First-principles data

| Formula | Space group | Theory | Remark | Computed energy gap [eV] | measured |
|---|---|---|---|---|---|
| monoclinic WO$_3$ | P2$_1$/c, No. 14 | HSE06 | doubtful: this method may have relaxed the cell to another structure than the given one | 2.9 | band gap = 2.6 eV |
| orthorhombic LaGe | Pnma, No. 62 | HISS | - | 0.0 | band gap = 0 eV (a metal, no gap) |